Computed values

r2SCAN gives CaPd2Si2 (I4/mmm, #139) (face: (0 0 1), rich: Ca) a surface energy of the lowest termination of (001) where Ca is richest of 0.91 J/m² and a work function of the lowest termination of (001) where Ca is richest of 2.52 eV.

r2SCAN predicts that Na16W5Mo3O32 (P222, #16) has a density of 4.12 g/cm³, an energy above competing phases of 43 meV/atom and a cohesive energy of 5.20 eV/atom.

learned potential, on a structure that it relaxed and DFT didn't predicts that the (100) surface plane of MgCu4In (F-43m, #216) has an adsorption energy of H by a learned potential, which relaxed the structure of -0.22 eV, an adsorption energy of CH3 by a learned potential, which relaxed the structure of 0.73 eV and an adsorption energy of H less that of CH3 by a learned potential, which relaxed the structure of -0.95 eV.

r2SCAN gives Y2BrF5 (P-3, #147) a volume of 14.8 Å³ per atom.

r2SCAN predicts that LiNb2Se4 (Pnnm, #58) has a volume of 20.6 Å³ per atom.

a learned potential, which relaxed it where DFT didn't gives CoGe2TaS8 (Pm, #6) a volume, as a learned potential alone relaxes it of 18.71 Å³ per atom, a formation energy, as a learned potential alone relaxes it of -0.582 eV per atom and an energy above rivals, as a learned potential alone relaxes it of 66 meV per atom.

r2SCAN predicts that K2PdO2 (Immm, #71) has a density of 4.48 g/cm³, an energy above competing phases of -75 meV/atom and a cohesive energy of 3.48 eV/atom. As measured, it has a density of 4.44 g/cm³ (X-ray density, X-ray diffraction).

VASP (PBEsol) gives 10^17.5 cm⁻³ Na-doped SnSe from growth at 300 °C and anion share 1 (remark: an upper limit) a log10 of the compensating charge per cm³ of 12.

r2SCAN gives the (221) surface of ThBi (Pm-3m) a surface energy of 0.84 J/m².

r2SCAN gives NaZnAlF6 (Imma, #74) a calculated band gap of 5.71 eV.

r2SCAN+rVV10 predicts that the (0001) surface plane of Cs2PbB6O12 (R-3, #148) has an ionization energy of 5.74 eV.

r2SCAN gives Ba2Th3Ge4 (P-3m1) a formation energy of -0.69 eV per atom.

r2SCAN+U gives Sr4CoNbO8 (Cmmm, #65) a volume of 13.4 Å³ per atom.

r2SCAN gives LaMn2Si2 (I4/mmm) a volume of 18.5 Å³ per atom. Experimentally, LaMn2Si2 (I4/mmm) has a volume of 17.96 Å³/atom (diffraction).

r2SCAN+rVV10 gives the (001) surface of InOCl (P4/nmm) a semilocal ionisation energy of 8.56 eV and a semilocal electron affinity of 7.76 eV.

r2SCAN+rVV10 predicts that CsCa(CN)3 (Fm-3m) has a magnetic moment of 0.00 μB per atom.

HSE06 gives matlockite-type BiOCl a calculated band gap of 3.58 eV. When it is measured, the band gap is 3.21 eV (undoped).

r2SCAN predicts that NpPuAs2 (R-3m) (remark: the magnetic order is undecided) has a largest atomic moment of 4.85 μB.

HSE06 predicts that Ta2SiO7 (C2, #5) has a calculated band gap of 4.59 eV.

LDA gives YAlO3 (Pnma) a density of 5.53 g/cm³. In experiments on it, the density is 5.37 g/cm³ (298 K, Ce-activated).

r2SCAN, Reuss's bound at 300 K gives La2Zr2O7 (Fd-3m, #227) a Reuss bulk modulus at 300 K by r2SCAN of 163 GPa. When it is measured, the bulk modulus is 168 GPa (powder, synchrotron XRD in a diamond anvil cell).

r2SCAN+rVV10 predicts that La4C2Br5 (Immm, #71) has a volume of 27.2 Å³ per atom.

DD-r2SCANH with spin-orbit coupling predicts that ThNF (R-3m, #166) has an excess of the least direct gap over the band gap by DD-r2SCANH of 0.00 eV.

r2SCAN+U gives Sr7Ni5Ga2O20 (C2, #5) a volume of 12.1 Å³ per atom.